Computed values

- Hf2Ti5N7 (C2/m), C2/m order with 43% unlike pairs: r2SCAN density 8.067 g/cm³, mean distance to the nearest neighbour 2.105 Å, lattice constant a 9.704 Å, lattice constant b 4.336 Å, lattice constant c 6.866 Å, β of the conventional cell 98.33 °
- HfGeSi<sub>4</sub>N<sub>8</sub> (I-4, no. 82), under biaxial strain of -1.5% in the (001) plane: GFN1-xTB (tight binding) energy relative to the unstrained cell 3.172 meV/atom, mean in-plane stress, positive in tension -3.011 GPa
- rutile MoO2 (P42/mnm), +2.4% uniaxial strain along [001]: CHGNet 0.3.0 (machine-learned potential) energy relative to the unstrained cell 3.571 meV/atom, uniaxial stress, positive in tension 3.353 GPa
- Ga<sub>2</sub>ScAlO<sub>6</sub> (R-3, no. 148): PBEsol elastic constant C13 84.58 GPa, elastic constant C33 276.3 GPa, elastic constant C44 76.88 GPa, Poisson's ratio (Hill average) 0.267, longitudinal speed of sound in a polycrystal 7.959 km/s, transverse speed of sound in a polycrystal 4.485 km/s
- PtNiGe (P6<sub>3</sub>/mmc, no. 194): SevenNet-l3i5 (machine-learned potential) bulk modulus 182 GPa
- Mg<sub>2</sub>GeTiO<sub>6</sub> (P4/mmm, no. 123): rigid-ion Morse (force field) volume 11 Å³/atom
- Zn<sub>2</sub>SnGeO<sub>6</sub> (R3, no. 146): r2SCAN electron effective mass 0.23 m_e
- AuAg2CuIn (R3m), at 4 GPa: r2SCAN volume 17 Å³/atom
- Ga5InN6 (P2/m), on the lattice of Sc5InN6: HSE06 computed band gap 1.2 eV
- Li<sub>3</sub>VTe<sub>3</sub>S (R3m, no. 160): PBE (remark: without LO-TO splitting) highest zone-center phonon 472 cm-1
- Heusler YbAu<sub>2</sub>In, under biaxial strain of -0.75% in the (111) plane: CHGNet 0.3.0 (machine-learned potential) volume 22 Å³/atom [measured: unstrained YbAu2In (Fm-3m): volume 20.18 Å³/atom (diffraction)]
- MnFe<sub>2</sub>CoNi<sub>8</sub> (Pmm2, no. 25), under biaxial strain of +1.6% in the (010) plane: MEAM (force field) volume 11 Å³/atom
- HfMo<sub>2</sub>N<sub>3</sub> (C2/m, no. 12), uniaxial [010] strain of -0.8%: PBE volume 11 Å³/atom
- Sc4Te2Se (R-3m), -3% biaxial strain in the (0001) plane, other dimensions held: LDA density of states within about 0.2 eV of the Fermi level 0.935 states/eV per atom
- NaSn<sub>2</sub> (I4/mmm, no. 139): PBE density of states within about 0.2 eV of the Fermi level 0.465 states/eV per atom, mean Fermi velocity 8.189 10⁵ m/s
- Ti<sub>3</sub>Ta<sub>3</sub>Al<sub>2</sub>C<sub>4</sub> (P-3m1, no. 164): PET-MAD-S 1.6 (machine-learned potential) bulk modulus 160 GPa
- Nb<sub>2</sub>W<sub>3</sub>C<sub>2</sub>N<sub>3</sub> (Pm, no. 6), +3% biaxial (010) strain at constant perpendicular cell length: LDA density of states within about 0.2 eV of the Fermi level 0.174 states/eV per atom, mean in-plane stress, positive in tension 24.19 GPa
- TiNi<sub>3</sub>Si<sub>3</sub>Ge (Pm, no. 6): PBE formation energy -0.3 eV/atom
- GeSi<sub>7</sub>C<sub>8</sub> (P3m1, no. 156), under +0.75% shear between [1-100] and [0001]: PBE mean distance to the nearest neighbour 1.899 Å, shortest distance from Si to its first shell of neighbours 1.882 Å, longest distance from Si to its first shell of neighbours 1.907 Å
- B<sub>2</sub>NAs (P-3m1, no. 164): LDA volume 11 Å³/atom
- TaRuC<sub>2</sub> (P-6, no. 174): PBEsol density of states within about 0.4 eV of the Fermi level 0.450 states/eV per atom
- Ga<sub>2</sub>BAs<sub>3</sub> (Imm2, no. 44), -3% biaxial (010) strain at constant perpendicular cell length: LAK computed smallest direct gap 1.337 eV
- CoSe (P6<sub>3</sub>/mmc, no. 194), -3.6% uniaxial deformation along [0001], cell otherwise fixed: PBE density of states within about 0.2 eV of the Fermi level 0.843 states/eV per atom
- 15R-SiC (R3m, no. 160), uniaxial [0001] strain of +1%: Vashishta (force field) volume 10 Å³/atom [measured: unstrained SiC (P3m1): volume 10.34 Å³/atom (diffraction)]
- brucite-type MnH₂O₂: r2SCAN+rVV10 (remark: not the ground state) volume 9 Å³/atom [measured: volume 8.20 Å³/atom (300 K, diffraction)]
- CoNi2Ru (P3m1): LDA density of states within about 0.2 eV of the Fermi level 1.339 states/eV per atom, mean Fermi velocity 2.557 10⁵ m/s, spin polarisation near the Fermi level -33.81 %, largest spin moment on one atom 1.429 μB
- GeSi<sub>3</sub> (P2/m, no. 10), under biaxial strain of -0.8% in the (100) plane: r2SCAN computed band gap 0.6 eV
- rhodochrosite (MnCO₃) (R3̄c), (101̄0) plane strained biaxially by -1%: r2SCAN electron effective mass 1.33 m_e
- Sc<sub>2</sub>InAlN<sub>4</sub> (P2/m, no. 10): PBEsol (remark: without LO-TO splitting) highest zone-center phonon 677 cm-1
- HfPtSSe3 (P3m1): PBE+D3(BJ) density of states within about 0.2 eV of the Fermi level 0.108 states/eV per atom
- Ge<sub>2</sub>Sn (P3m1, no. 156), -2.25% biaxial (0001) strain at constant perpendicular cell length: PET-MAD-S 1.6 (machine-learned potential) energy relative to the unstrained cell 10.62 meV/atom, mean in-plane stress, positive in tension -2.918 GPa
- EuZrO₂S (#123): PBEsol magnetic moment 1.4 μB/atom